Calculated properties

Formula & Space group & Case & Theory & Remark & Result & lab value \\
\hline
InGaP2 & Pmc21 & - & PBE & - & formation energy from the elements -0.30 eV/atom & - \\
γ-AlLiO$_{2}$ & - & - & LDA & - & hole effective mass m$_{h}$* harmonically averaged over directions 2.500 m₀ & - \\
GeBi2Sb2Te7 & P-3m1 & neutral Sb-on-Bi antisite, 36-atom cell, from the pure elements & SevenNet-l3i5 (machine-learned potential) & doubtful: it includes the strain energy of another functional's geometry & defect formation enthalpy ΔH$_{f}$ 0.21 eV & - \\
HfTa2NbC4 & C2/m & - & r²SCAN & - & shortest interatomic distance d$_{min}$ 2.217 Å & - \\
BiSbSeTe$_{2}$ & Pm, no. 6 & - & PBE+D3(BJ) & - & avg. interlayer spacing 9.785 Å & - \\
Zn$_{2}$MgO$_{3}$ & P6$_{3}$mc, no. 186 & Ga on the Zn site (Ga$_\text{Zn}$) (site 2 of 2), on 1 of 12 sublattice sites & PBE & - & substitutional energy -0.02 eV & - \\
In2GaP2Sb & P3m1 & (11-20) surface, 8.5 Å film & r²SCAN & - & calculated bandgap 1.17 eV & - \\
MoTiN & Imma, no. 74 & - & PBEsol & - & formation energy from the elements -0.98 eV/atom & - \\
AuPS$_{4}$ & I$\bar{4}$, no. 82 & (100)-oriented surface, slab thickness = 6.6 Å & PBE & - & surface energy per unit area -0.25 J m⁻² & - \\
ordered Ge$_{0.5}$Si$_{0.5}$O$_{2}$ & P2$_{1}$/c, no. 14 & - & PBEsol & doubtful: it includes the strain energy of another functional's geometry & formation energy from the elements -2.16 eV/atom & - \\
MoTaS$_{4}$ & P$\bar{6}$m2, no. 187 & Bi on the Mo site (Bi$_\text{Mo}$), on 1 of 4 sublattice sites & LDA & - & average DOS within approximately ±0.4 eV of the Fermi level 0.493 states/eV per atom & - \\
Fe$_{2}$BaPAs & I4mm, no. 107 & - & r²SCAN & - & average DOS within approximately ±0.2 eV of the Fermi level 0.544 states/eV per atom & - \\
ordered Sc$_{0.6}$Al$_{0.4}$N & C2/m, no. 12 & (100)-oriented surface, slab thickness = 10.4 Å & PBE & - & EA 3.41 eV & - \\
Hf2BO & R-3m & - & PBE & - & average DOS within approximately ±0.4 eV of the Fermi level 0.288 states/eV per atom & - \\
NbTaC & P3m1, no. 156 & Cr on the Nb site (Cr$_\text{Nb}$), on 1 of 9 sublattice sites & PBEsol & - & substitutional energy 1.26 eV & - \\
InMg$_{5}$ & P$\bar{6}$2m, no. 189 & neutral Mg vacancy (V$_\text{Mg}$) (next to 2 In and 10 Mg), 36-atom simulation cell, Mg-rich chemical potentials & LAK & doubtful: it includes the strain energy of another functional's geometry & defect formation enthalpy ΔH$_{f}$ 0.57 eV & - \\
ZnCd$_{2}$Te$_{3}$ & Imm2, no. 44 & (100)-oriented surface, slab thickness = 8.9 Å & r²SCAN & - & average distance from each atom to its closest neighbor 2.676 Å; film thickness t from the outermost nuclear positions 7.294 Å; shortest interatomic distance d$_{min}$ 2.590 Å & - \\
As$_{2}$Se$_{3}$ & C2/m, no. 12 & free-standing 2D crystal, 2-layer-thick film & HSE06@PBE & - & calculated bandgap 1.23 eV & bulk As2Se3 (amorphous): optical gap = 1.76 eV (298 K, Tauc gap) \\
3R-MoS$_{2}$ & - & free-standing 2D crystal, 4-layer-thick film & PBE+D3(BJ) & doubtful & EA 4.42 eV & MoS2 (P63/mmc): electron affinity = 4 eV \\
AuPd & P4/nmm, no. 129 & (100)-oriented surface, slab thickness = 5.7 Å & LDA & - & average DOS within approximately ±0.2 eV of the Fermi level 1.190 states/eV per atom & - \\
ordered Zr$_{0.5}$Ti$_{0.5}$Si$_{2}$ & Pm, no. 6 & - & SCAN & - & calculated bandgap 0.00 eV & - \\
CuSr$_{2}$O$_{3}$ & Immm, no. 71 & - & SevenNet-l3i5 (machine-learned potential) & - & average volume per atom 14.9 A^3/atom & volume = 14.54 Å³/atom (diffraction) \\
MoSeTe & P$\bar{6}$m2, no. 187 & Nb on the Mo site (Nb$_\text{Mo}$) (next to 6 Se), on 1 of 8 sublattice sites & PET-OMAD-S (machine-learned potential) & doubtful: it includes the strain energy of another functional's geometry & substitutional energy -1.09 eV & - \\
ordered Ge$_{0.125}$Si$_{0.875}$ & Cmm2, no. 35 & (010)-oriented surface, H-capped slab of thickness 4.7 Å & PBEsol & - & EA 4.08 eV & - \\
ordered CoGe$_{0.5}$Si$_{0.5}$ & P2$_{1}$, no. 4 & (001)-oriented surface, slab thickness = 13.5 Å & PBE & doubtful: it includes the strain energy of another functional's geometry & surface energy per unit area 1.73 J m⁻² & - \\
PtCs$_{2}$I$_{6}$ & Fm$\bar{3}$m, no. 225 & (111)-oriented surface, slab thickness = 6.5 Å & r²SCAN & - & surface energy per unit area 0.08 J m⁻² & - \\
Al$_{2}$GaAsSb$_{2}$ & Cm, no. 8 & neutral Ga antisite on the Sb site (Ga$_\text{Sb}$), 30-atom supercell, elemental reference states & PET-OMat-S+D3(BJ) (machine-learned potential) & - & defect formation enthalpy ΔH$_{f}$ 1.70 eV & - \\
Al$_{2}$GaB$_{2}$N$_{5}$ & R3m, no. 160 & C on the N site (C$_\text{N}$) (site 3 of 5), doped with 6.67% carbon & vdW-DF-cx & - & maximum site-projected spin moment 0.432 μ_B & - \\
TiGeSi & Fdd2 & (010) surface, 10.8 Å film & MS2 & doubtful: it includes the strain energy of another functional's geometry & surface energy per unit area 1.97 J m⁻² & - \\
CrPS$_{4}$ & C2/m, no. 12 & free-standing 2D crystal, 1-layer slab & rev-vdW-DF2 & - & EA 5.18 eV & - \\
Ga$_{3}$SbAs$_{2}$ & P3m1, no. 156 & (11$\bar{2}$0)-oriented surface, slab thickness = 10.4 Å & LDA & - & calculated E$_{g}$ (direct) 0.624 eV & - \\
Hf2SSe3 & C2/m & - & r²SCAN & - & hole effective mass m$_{h}$* harmonically averaged over directions 0.337 m₀ & - \\